First-principles data

- YBiV2O8 (I-4m2), biaxially strained by -1.5% in the (110) plane: PBEsol a-axis lattice constant 7.234 Å, c-axis lattice parameter 6.233 Å, density 5.378 g/cm³, average nearest-neighbor distance ⟨dNN⟩ 1.816 Å, shortest center-to-vertex distance in the V coordination polyhedron 1.708 Å, maximum first-shell V–neighbour separation r_max 1.714 Å
- Ta2ReMoS8 (Pmm2): PBE+D3(BJ) atomic volume 17.8 A^3/atom
- CsSnI2Br (Imma), Imma ordering: r2SCAN harmonic mean of the directional hole effective masses 0.049 m₀, configurational energy (P4/mmm ordering taken as zero) 3.608 meV per atom
- L12 AuAg3 (Pm-3m): PET-OMat-S (machine-learned potential) atomic volume 17.8 A^3/atom
- K2Ge2Cl3Br3 (P-4m2), fixed Rb2Ge2Cl3Br3 cell: PBEsol calculated direct gap Eg,dir 0.354 eV
- tetragonal rutile tin(IV) oxide, uniaxial strain ∥ [001]: +1.5%: PBEsol calculated bandgap 0.82 eV [measured: unstrained SnO2 (P42/mnm): band gap = 3.47 eV (298 K)]
- SnSb2O4 (R-3m), at a pressure of 1 GPa: PBE+D3(BJ) a-axis lattice constant 3.529 Å, c-axis lattice parameter 30.50 Å, density 6.455 g/cm³, average nearest-neighbor distance ⟨dNN⟩ 2.330 Å, shortest center-to-vertex distance in the O coordination polyhedron 2.213 Å, maximum first-shell O–neighbour separation r_max 2.584 Å
- LiFeP (P4/nmm): SevenNet-0 (machine-learned potential) atomic volume 13.6 A^3/atom
- LuRuB (P-62m), biaxially strained by -1% in the (0001) plane: PBEsol average of the two in-plane principal stresses (tension taken as positive) -2.811 GPa
- Sn6SeTe5 (P2/m): PET-OMAD-S (machine-learned potential) atomic volume 30.2 A^3/atom
- Zn2SnGeO6 (R3): HSEsol calculated bandgap 2.81 eV
- rhombohedral perovskite lanthanum gallium oxide, fixed GdGaO3 cell: HSE06 calculated bandgap 5.51 eV [measured: unstrained LaGaO3 (Pnma): band gap = 4.4 eV]
- MnFe2CoB2 (Cm), +1.6% biaxial strain in the (001) plane, other dimensions held: r2SCAN electronic density of states near the Fermi level (within about 0.2 eV) 0.475 states/eV per atom, spin polarisation of the electronic states near the Fermi level -53.61 %, largest on-site spin moment 2.873 μB
- NiPt (P2), under uniaxial strain of +1.6% in the [001] direction, other dimensions fixed: MACE-MPA-0 (machine-learned potential) elastic strain energy 3.542 meV per atom, applied uniaxial stress (σ > 0 for tension) 5.103 GPa
- calcite-type vanadium(III) borate, biaxially strained by +1% in the (0001) plane: SCAN calculated bandgap 0.64 eV
- lead monoselenide, 2D sheet, isotropic in-plane strain of +2%: PBE CBM effective mass 0.13 m₀